First-principles data

[SevenNet-0+D3(BJ) (machine-learned potential)] C10H8N2S2 (P21/c), external pressure of 4 GPa: volume = 8 Å^3/atom [experimental value: C10H8N2S2 (P21/c) at ambient pressure: volume = 10.94 Å³/atom (153 K, diffraction)]
[r²SCAN] tungsten molybdenum oxide (W3MoO12) (Pmm2): volume = 14 Å^3/atom
[GGA-PBEsol] Cs3RbIr2Cl2Br10 (Pmm2), external pressure of 4 GPa: volume = 26 Å^3/atom
[GGA-PBEsol] CsMg2Cd2As3 (P-4m2): volume = 27 Å^3/atom
[r²SCAN] C4H7I2NS2 (Cc): volume = 16 Å^3/atom [experimental value: volume = 15.58 Å³/atom (293 K, diffraction)]
[SevenNet-0 (machine-learned potential)] niobium iron antimonide (NbFeSb) (P63mc): volume = 17 Å^3/atom
[LDA] intermetallic Sc3Ni2Ag3 (P-62m): volume = 16 Å^3/atom
[r²SCAN] AgCu2GaTe4 (I-42m), +1% biaxial strain in the (001) plane: volume = 28 Å^3/atom